GaAl3PAs3 in Pm | DFT (PBEsol) (remark: without LO-TO splitting) | maximum zone-center phonon frequency (no LO-TO splitting) 409 cm⁻¹
Zr3In2Zn in P4/mmm | DFT (PBEsol) | elastic constant C33 149.6 GPa | elastic constant C44 80.69 GPa | direction-averaged Drude plasma frequency 3.775 eV | unscreened plasma energy in the basal plane 4.370 eV | free-carrier plasma energy in the c direction 2.137 eV | directionally averaged resistivity–mean free path product 16.08 10⁻¹⁶ Ω m²
Sc₂TiZn in #123 | HISS | calculated bandgap 0.00 eV
At₃KNa₂ in #164 | TM | heat of formation -1.33 eV per atom
ordered PbSnS₁.₅Se₀.₅ in #160 | DFT (PBEsol) | heat of formation -0.51 eV per atom
ordered SrGa₁.₅Al₀.₅ in #187 | HSE06 hybrid DFT | heat of formation -0.46 eV per atom
H₆MgNaRh in #216 | r2SCAN meta-GGA (remark: without LO-TO splitting) | maximum zone-center phonon frequency (no LO-TO splitting) 2031 cm⁻¹
PdSb₃Zr₂ in #115, +1.5% biaxial strain parallel to (001) | LDA+SOC | D(E) averaged from about 0.2 eV below to about 0.2 eV above E_F 0.546 states/eV per atom
Nb7Au in P4/mmm | PET-OMAD-S (machine-learned potential) | min. optical phonon freq. at Γ (imag. as negative) 97.71 cm⁻¹
Lu2Si2O7 in Fd-3m | DFT (PBEsol) | heat of formation -3.21 eV per atom
Al₃CoTa₂ in #166 | r2SCAN meta-GGA (remark: without LO-TO splitting) | maximum zone-center phonon frequency (no LO-TO splitting) 557 cm⁻¹
AgCuNiTa in #119 | DFT (PBEsol) | heat of formation 0.18 eV per atom
ScGaN2 in Cm | DFT (PBEsol) (remark: without LO-TO splitting) | maximum zone-center phonon frequency (no LO-TO splitting) 696 cm⁻¹
GeO₈Zr₃ in #215 | GW (G₀W₀@LDA) | calculated bandgap 5.74 eV
FeO₆Sr₂Ta in #225 | PBEsol+U (remark: not the ground state) | magnetic moment per atom 0.50 μB/atom
ordered In₀.₅Sc₁.₅NAs in #156 | DFT (PBEsol) (remark: without LO-TO splitting) | maximum zone-center phonon frequency (no LO-TO splitting) 559 cm⁻¹
AlHNaP in #186 | r2SCAN meta-GGA | volume per atom 17.3 Å³/atom
Ru₅Si₄Ta in #123, at a pressure of 8 GPa | PET-MAD-S 1.6 (machine-learned potential) | volume per atom 12.6 Å³/atom
MoSi in #129 | PET-OMAD-S (machine-learned potential) (remark: without LO-TO splitting) | maximum zone-center phonon frequency (no LO-TO splitting) 363 cm⁻¹
Sn3Si5 in R3m | HSE06 hybrid DFT | calculated bandgap 0.00 eV
InNbCu4 in F-43m | RPA@PBEsol (remark: doubtful: it includes the strain energy of another functional's geometry) | heat of formation 0.07 eV per atom
CoIr₃ in #221, in the unit cell of Ir₃Rh | DFT (PBEsol) | D(E) averaged from about 0.2 eV below to about 0.2 eV above E_F 1.557 states/eV per atom | maximum atom-resolved spin moment 0.000 Bohr magnetons | direction-averaged Drude plasma frequency 8.114 eV | directionally averaged resistivity–mean free path product 4.017 10⁻¹⁶ Ω m²
Cs3Li3Sb2 in R-3m | HSE06 hybrid DFT (remark: without LO-TO splitting) | maximum zone-center phonon frequency (no LO-TO splitting) 448 cm⁻¹
Ru2GeSn in P4/mmm | DFT (PBEsol) (remark: without LO-TO splitting) | maximum zone-center phonon frequency (no LO-TO splitting) 251 cm⁻¹
Ga₃Ru₂Sr in #191 | DFT (PBEsol) | min. optical phonon freq. at Γ (imag. as negative) 70.40 cm⁻¹
AlAuTe₂ in #166 | DFT (PBEsol) | elastic constant C33 214.7 GPa | elastic constant C44 2.89 GPa | ν (Hill average) 0.391
Mg2MoO5 in Cmcm | rMS-RPBEl | volume per atom 12.3 Å³/atom
AlPtRuTi in #99 | vdW-DF-cx | heat of formation -0.89 eV per atom
ZnAl₂Se₄ (zinc aluminum selenide) in #111 | DFT (PBEsol) | volume per atom 23.3 Å³/atom [experimental value: ZnAl2Se4 (I-4): volume = 23.58 Å³/atom (diffraction)]
ordered RuRh₂In₂.₅Ga₀.₅ in #107, uniaxially strained by +1% along [110] | PET-MAD-S 1.6 (machine-learned potential) | energy difference ΔE with respect to the unstrained lattice 0.695 meV/atom | σ_uniaxial (tensile > 0) 1.361 GPa
TiSiO₄ (titanium orthosilicate) in #82, +1.5% biaxial strain parallel to (001) | MS-B86bl | calculated bandgap 4.25 eV
MgCdGe2As4 in I-4, at 3 GPa | HSE06 hybrid DFT | calculated bandgap 1.32 eV